Calculated properties

Crystal & Space group & System & Functional & Remark & Top optical phonon [cm⁻¹] & expt. \\
\hline
rock-salt TiN & Fm-3m & - & r2SCAN+rVV10 & without LO-TO splitting & 532 & - \\
NiPtAl$_5$ & R3m & - & EAM (force field) & doubtful: it relaxed to a cell whose proportions differ from the given one's by over 8%; without LO-TO splitting & 298 & - \\
NaZnAs & P4/nmm & - & DFT-r2SCAN & without LO-TO splitting & 228 & - \\
SnGeO$_4$ & Cmmm & - & rev-vdW-DF2 & without LO-TO splitting & 737 & - \\
SiGe & P6$_3$mc & under biaxial strain of -1.5% in the (0001) plane & Tersoff (force field) & without LO-TO splitting & 526 & Si0.5Ge0.5 (diamond-type random alloy, Fd-3m): highest zone-centre phonon 490 cm⁻¹ (film, 300 K, Raman scattering) \\
L1₀-ordered AuAg & - & [100] axis strained uniaxially by +1.5% & PBE+D3(BJ) & without LO-TO splitting & 170 & - \\
ScAlN$_2$ & R-3m & under biaxial strain of -1% in the (11-20) plane & PET-OMat-S (machine-learned potential) & without LO-TO splitting & 678 & - \\
SnGe & F-43m & - & GFN1-xTB (tight binding) & without LO-TO splitting & 229 & - \\
HfTiN$_2$ & C2/m & - & MACE-MPA-0 (machine-learned potential) & without LO-TO splitting & 588 & - \\
AlGa$_2$PAs$_2$ & Imm2 & - & GFN1-xTB (tight binding) & without LO-TO splitting & 379 & - \\
GeSi$_3$O$_8$ & Cmmm & under biaxial strain of +3% in the (010) plane & rigid-ion Morse (force field) & without LO-TO splitting & 986 & - \\
GaAlAs$_2$ & P3m1 & under biaxial strain of +1% in the (0001) plane & AM05 & without LO-TO splitting & 349 & - \\
tetragonal magnesium titanium cobalt carbide (MgTiCo6C2) & P4/mmm, tetragonal & - & DFT-PBEsol & without LO-TO splitting & 760 & - \\
CoCu3 & Pmm2 & - & DFT-PBEsol & without LO-TO splitting & 275 & - \\
Sn3Ge & P-4m2 & - & DFT-r2SCAN & without LO-TO splitting & 214 & - \\
ScH2F & P4/mmm & - & DFT-PBEsol & without LO-TO splitting & 1493 & - \\
alpha-cesium chloride & Pm-3m & +1.5% biaxial strain in (110), no Poisson relaxation & DFT-PBE & without LO-TO splitting & 71 & CsCl (Pm-3m): highest zone-centre phonon 101 cm⁻¹ (film, far-infrared transmission) \\
Al$_2$AsSb & P3m1 & [1-100] axis strained uniaxially by +1% & DFT (LDA) & without LO-TO splitting & 365 & - \\
cubic perovskite strontium stannate & - & - & rigid-ion Morse (force field) & without LO-TO splitting & 722 & - \\
TaGe & F-43m & - & CHGNet 0.3.0 (machine-learned potential) & without LO-TO splitting & 223 & - \\
CdZnTe$_2$ & P3m1 & - & DFT-PBE & without LO-TO splitting & 165 & - \\
rock-salt CsF & Fm-3m & +3% biaxial strain in the (001) plane & MACE-MPA-0 (machine-learned potential) & without LO-TO splitting & 125 & CsF (Fm-3m): highest zone-centre phonon 127 cm⁻¹ (film, far-infrared transmission) \\
W$_5$N$_6$ & P6$_3$/mcm & - & MACE-MPA-0 (machine-learned potential) & without LO-TO splitting & 461 & - \\
B2 ZrPt & - & - & DFT-r2SCAN & without LO-TO splitting & 118 & - \\